First-principles data

| formula | space group | case | method | remark | result | experimental value |
|---|---|---|---|---|---|---|
| lanthanum copper oxysulfide (LaCuOS) | No. 129 | at the lattice parameters of LaCuOSe | HSE06 | - | calculated direct gap Eg,dir 2.725 eV; hole effective mass (harmonic mean over directions) 0.854 m₀ | unstrained LaCuOS (P4/nmm): band gap 3.1 eV (298 K) |
| C52H32N6 | No. 2 | P = 1 GPa | HSE06+D3 | - | calculated direct gap Eg,dir 2.357 eV | - |
| Cd2TeSO8 | No. 115 | P = 1 GPa | DD-PBE0 | doubtful: the cell may not be fully relaxed | calculated direct gap Eg,dir 6.884 eV | - |
| CdPb2S3 | No. 139 | biaxially strained by +1.5% in the (110) plane, cell otherwise fixed | DSH | - | calculated direct gap Eg,dir 1.684 eV | - |
| rutile-type silicon(IV) oxide | - | - | HSE06@PBE | - | calculated direct gap Eg,dir 7.516 eV | optical gap 8.75 eV (single crystal, 290 K, optical absorption threshold) |
| Pb4Cd2Se3S3 | No. 1 | - | r²SCAN | - | calculated direct gap Eg,dir 1.557 eV | - |
| PbZn2O3 | Immm | at 5 GPa | DD-RSH-CAM+SOC | - | calculated direct gap Eg,dir 3.007 eV | - |
| pyrochlore TaTlO3 | - | - | HSE06@PBE | - | calculated direct gap Eg,dir 2.068 eV | - |